Computed values

CdZnSSe (P-6m2); DFT (PBE); theoretical Eg (direct) 0.517 eV [observed: Cd0.5Zn0.5S0.5Se0.5 (wurtzite, P63mc): band gap = 2.45 eV (film, 300 K, optical transmission)]
CuInW2O8 (P2); GW (G0W0@PBEsol); theoretical Eg (direct) 1.236 eV
scandium gallium nitride Sc5GaN6 (C2/m); DFT (r2SCAN); theoretical Eg (direct) 1.186 eV
GeSi3 (P3m1), at 1 gigapascals; B3LYP; theoretical Eg (direct) 2.024 eV
GaAsP2Te6 (P21); HSE06@PBE (remark: doubtful: the step to a band edge, which was taken from another method's bands, may not hold here); theoretical Eg (direct) 0.637 eV
MgGeN2 (R3m), at 15 GPa; hybrid DFT (HSE06); theoretical Eg (direct) 1.904 eV [observed: MgGeN2 (Pna21): band gap = 4.28 eV (film, optical transmittance)]
Sn2GeN4 (P21/m); HSE06+D3(BJ); theoretical Eg (direct) 1.899 eV
MgTiO3 (magnesium titanium trioxide) (R-3), lattice fixed to that of CdTiO3; HSEsol; theoretical Eg (direct) 5.045 eV [observed: unstrained MgTiO3 (R-3): band gap = 3.7 eV (298 K)]